First-principles data

formula & symmetry & system & functional & remark & result & observed \\
\hline
trigonal Cd$_6$S$_3$Se$_2$Te & P31m, No. 157 & - & r2SCAN & - & E$_{form}$ -0.74 eV/atom & - \\
ScAg2GaS4 & I-4 & - & MS-B86bl & - & volume 23.4 Å3/atom & - \\
Na4Sn2Se3STe2 & P1 & - & r2SCAN & - & G$_H$ 5.82 GPa; VRH Young's modulus 15.97 GPa; ν$_H$ 0.372; longitudinal wave speed c$_L$ in a polycrystal 2.872 km s⁻¹; transverse elastic wave velocity in the polycrystal 1.295 km s⁻¹ & - \\
hexagonal Ti$_6$InSn$_2$ intermetallic & P$\bar{6}$2m, No. 189 & - & PBEsol & - & ρ(300 K) 71.2 μΩ cm & - \\
SrAl2S4 & I422 & - & HISS & - & calculated min. direct gap 5.501 eV; harmonic average of the effective mass of holes over crystal directions 1.261 m_0; G$_H$ 25.17 GPa; VRH Young's modulus 62.40 GPa; elastic stiffness coefficient c$_{11}$ 59.96 GPa; elastic stiffness coefficient c$_{12}$ 23.35 GPa & - \\
tetragonal CuAgB$_2$S$_4$ & I$\bar{4}$, No. 82 & +2.4% biaxial strain in the (100) plane & HSE06 & - & calculated energy band gap 2.98 eV & - \\
zinc telluride (ZnTe) & - & +6.75% shear strain between [001] and [110] & LDA & without LO-TO splitting & highest Γ-point phonon frequency 194 cm⁻¹ & unstrained ZnTe (F-43m): highest zone-centre phonon 176.8 cm⁻¹ (inelastic neutron scattering at room temperature) \\
tetragonal YCuTl$_5$ intermetallic & P4/mmm, No. 123 & - & HSE06 & - & elastic stiffness coefficient c$_{33}$ 74.50 GPa; elastic stiffness coefficient c$_{44}$ 6.95 GPa; ν$_H$ 0.386; longitudinal wave speed c$_L$ in a polycrystal 2.411 km s⁻¹; transverse elastic wave velocity in the polycrystal 1.040 km s⁻¹; Θ$_D$ (elastic) 118.8 K & - \\
VPbO2 & R-3m & - & PBEsol & - & volume 14.2 Å3/atom & - \\
tetragonal VPt$_4$ intermetallic & I4/m, No. 87 & - & SevenNet-l3i5 (machine-learned potential) & - & E$_{form}$ -0.42 eV/atom & - \\
trigonal B$_3$As$_2$Sb & P3m1, No. 156 & -2.25% biaxial strain in the (10-10) plane & HSE06 & - & calculated energy band gap 1.05 eV & - \\
tetragonal cadmium silver aluminum telluride (Cd$_2$AgAlTe$_4$) & I$\bar{4}$2m, No. 121 & - & r²SCAN+rVV10 & - & E$_{form}$ -0.45 eV/atom & - \\
monoclinic Zn$_6$S$_5$Te & Cm, No. 8 & - & PBEsol & - & volume 20.5 Å3/atom & - \\
CaZn4SeTe4 & Imm2 & - & r2SCAN & - & volume 29.9 Å3/atom & - \\
orthorhombic CaMgAgAuZn & C222$_1$, No. 20 & - & PBEsol & - & near-Fermi-level density of states (DOS, window half-width ≈ 0.4 eV) 0.446 states/eV per atom; highest Γ-point phonon frequency of the simulation cell 254.8 cm⁻¹; formation energy referenced to the I$\bar{4}$m2 phases of CaMgAu$_2$Zn and CaMgAg$_2$Zn -2.737 meV/atom & - \\
rhombohedral cadmium beryllium telluride (Cd$_4$BeTe$_5$) & R3m, No. 160 & -1% uniaxial strain along [0001] & PBEsol & - & lowest zone-centre optic mode frequency (negative when imaginary) 21.28 cm⁻¹ & - \\
orthorhombic cesium silver oxide (CsAgO$_2$) & Pmmm, No. 47 & - & HSE06 & - & lowest zone-centre optic mode frequency (negative when imaginary) 48.86 cm⁻¹ & - \\
MgHgTe2 & I-42d & - & r2SCAN & - & harmonic average of the effective mass of holes over crystal directions 0.267 m_0 & - \\
orthorhombic cadmium manganese sulfide (CdMnS$_2$) & Pmm2, No. 25 & - & AK13 & not the ground state & electron band mass 0.26 m_0 & - \\
GaBrI2 & C2/m & at 4.5 GPa & r²SCAN+D3(BJ) & without LO-TO splitting & highest Γ-point phonon frequency 300 cm⁻¹ & - \\
tetragonal Nb$_3$Cu$_2$ intermetallic & I4/mmm, No. 139 & - & AM05 & - & near-Fermi-level density of states (DOS, window half-width ≈ 0.4 eV) 0.607 states/eV per atom & - \\
tetragonal ScPt$_5$Al$_2$ intermetallic & I4/mmm, No. 139 & - & LDA & - & near-Fermi-level density of states (DOS, window half-width ≈ 0.2 eV) 0.206 states/eV per atom & - \\
rhombohedral ordered Sc$_{0.5}$Al$_{0.5}$N & R3m, No. 160 & at 3 GPa & PBE0 & - & calculated min. direct gap 5.115 eV & - \\
rhombohedral ordered Si$_{2.5}$Ge$_{1.5}$C & R3m, No. 160 & at 4 GPa & HSE12s & - & near-Fermi-level density of states (DOS, window half-width ≈ 0.2 eV) 0.092 states/eV per atom & - \\
trigonal CaMg$_2$As$_2$O$_8$ & P$\bar{3}$, No. 147 & - & HSE06 & - & elastic stiffness coefficient c$_{33}$ 116.5 GPa; elastic stiffness coefficient c$_{44}$ 22.17 GPa; ν$_H$ 0.340; longitudinal wave speed c$_L$ in a polycrystal 6.088 km s⁻¹; transverse elastic wave velocity in the polycrystal 2.995 km s⁻¹; Θ$_D$ (elastic) 408.8 K & - \\
trigonal ordered In$_{0.625}$Al$_{0.375}$P$_{0.625}$As$_{0.375}$ & P3m1, No. 156 & - & DD-PBE0 & - & calculated min. direct gap 1.295 eV & - \\
orthorhombic In$_4$PNSb$_2$ & Amm2, No. 38 & - & PBEsol & - & lowest zone-centre optic mode frequency (negative when imaginary) 30.02 cm⁻¹ & - \\
hexagonal silver copper aluminum oxide (AgCuAl$_2$O$_4$) & P$\bar{6}$m2, No. 187 & -2.4% biaxial strain in the (0001) plane & M06-SX & - & calculated min. direct gap 3.844 eV & - \\
Pb3Si5 & R3m & - & HSE06 & - & calculated energy band gap 0.00 eV & - \\
tetragonal Ca$_2$MgNSb & P4/mmm, No. 123 & - & LDA & - & E$_{form}$ -1.29 eV/atom & - \\
cubic ordered Hf$_{0.5}$Zr$_{0.5}$Re$_2$ & F$\bar{4}$3m, No. 216 & - & PBEsol & - & near-Fermi-level density of states (DOS, window half-width ≈ 0.2 eV) 1.084 states/eV per atom; G$_H$ 61.82 GPa; VRH Young's modulus 172.4 GPa; elastic stiffness coefficient c$_{11}$ 322.5 GPa; elastic stiffness coefficient c$_{12}$ 247.6 GPa; elastic stiffness coefficient c$_{44}$ 86.45 GPa & - \\
tetragonal Zr$_2$HfGeO$_8$ & I$\bar{4}$, No. 82 & - & r2SCAN & - & E$_{form}$ -3.35 eV/atom & - \\